First-principles data

At the r2SCAN level, bismuth iodide in Cmcm shows an electronic dielectric permittivity εel (r2SCAN meta-GGA) of 7.32. Experiment gives BiI3 (R-3) an electronic permittivity of 6.4 (along c).

At the r2SCAN level, gallium orthoarsenate in P21/c shows a total magnetic moment per atom of 0.00 Bohr magnetons per atom.